DFT results

Compound & Symmetry & experiment & Theory & Result \\
\hline
AlB2-type TbB2 & - & volume = 12.20 Å³/atom (diffraction) & optB86b-vdW & volume per atom 12 Å3/atom \\
wurtzite CdS & P6_3mc & formation enthalpy = -144 kJ/mol (298 K) & HSEsol & ΔEf -0.8 eV atom⁻¹ \\
bowieite (Rh2S3) & - & volume = 15.54 Å³/atom (diffraction) & AM05 & volume per atom 15 Å3/atom \\
full-Heusler Ru2TiGe & - & - & PET-OMATPES (a learned potential that was trained on r2SCAN), at its own relaxed structure and not DFT's & volume per atom 14 Å3/atom \\
hcp Zn & - & C33 = 63.5 GPa (single crystal, 300 K), C44 = 38.3 GPa (hcp), C66 = 63.6 GPa (hexagonal, single crystal, 298 K) & SCAN & second-order elastic constant C33 60.6 GPa; second-order elastic constant C44 39.2 GPa; second-order elastic constant C66 84.3 GPa \\
columbite-(Mn) (MnNb2O6) & - & - & B3LYP & ΔEf -2.8 eV atom⁻¹ \\
K2EuGeSe5 & P2_1/c & - & r2SCAN & spin contribution to the Eu magnetic moment 6.81 Bohr magnetons \\
OsSe2 & Pa-3 & a = 5.945 Å (pyrite type) & vdW-DF-cx & unit cell dimension a 5.964 Å \\
CsOH & Cmc2_1 & - & PBE+D3 & computed energy gap 3.8 eV \\
Heusler Ru2HfSn & Fm-3m & - & r2SCAN+D4 & unit cell dimension a 6.391 Å \\
clinopyroxene CaMgSi2O6 & - & shear modulus = 67 GPa (clinopyroxene, 298 K), Young's modulus = 170 GPa (diopside, sintered bioceramic), Poisson's ratio = 0.26 (diopside, polycrystal, quasi-isotropic average) & BEEF-vdW & G (polycrystalline average) 65.2 GPa; Young's modulus (isotropic average) 160 GPa; aggregate Poisson's ratio 0.231; second-order elastic constant C11 187 GPa; second-order elastic constant C12 62.0 GPa; second-order elastic constant C13 48.4 GPa \\
NaCl-type BaO & - & shear modulus = 36 GPa (cubic, single crystal, 298 K, Hill average from single-crystal moduli), Poisson's ratio = 0.282 (rock salt, 280 K, adiabatic, Hill average of single-crystal constants, ultrasonic pulse), C11 = 121 GPa (rocksalt), C12 = 50 GPa (experimental value quoted from Madelung's handbook) & r2SCAN+D4 & G (polycrystalline average) 37.7 GPa; Young's modulus (isotropic average) 97.4 GPa; aggregate Poisson's ratio 0.290; second-order elastic constant C11 135 GPa; second-order elastic constant C12 48.2 GPa; second-order elastic constant C13 48.2 GPa \\
Th3P4-type La3S4 & - & - & rVV10 & magnetization M 0.0 Bohr magnetons per atom \\
cotunnite-type PbBr2 & Pnma & band gap = 4.23 eV (from exciton spectrum) & vdW-DF-cx & computed energy gap 3.0 eV \\
BaMn2P2 & I4/mmm & - & AM05 & K0 92 GPa \\
beta-Nb3Br8 & - & - & vdW-DF-cx & magnetization M 0.0 Bohr magnetons per atom \\
cubic BaF2 & - & a = 6.2 Å (cF12) & BEEF-vdW & unit cell dimension a 6.312 Å \\
Hf3Si2 & P4/mbm & a = 7 Å (U3Si2 type) & HSE06 & unit cell dimension a 7.001 Å; length of lattice vector c 3.686 Å \\
CaMgSi & Pnma & - & PBE0 & TD 514 K \\
antifluorite K2O & Fm-3m & a = 6.41 Å (C1) & HSE06 & unit cell dimension a 6.392 Å \\
CaZn2P2 & P-3m1 & volume = 19.31 Å³/atom (diffraction) & OFR2 & volume per atom 19 Å3/atom \\
Cs3Bi2Br9 & P-3m1 & optical gap = 2.66 eV (powder, diffuse reflectance) & BLYP & computed energy gap 2.7 eV \\
Mn5Si3O12 & Ia-3d & - & PBE0 & computed min. direct gap 3.62 eV \\
Fe2Ge3 & P-4c2 & - & BLYP & ΔEf 0.1 eV atom⁻¹ \\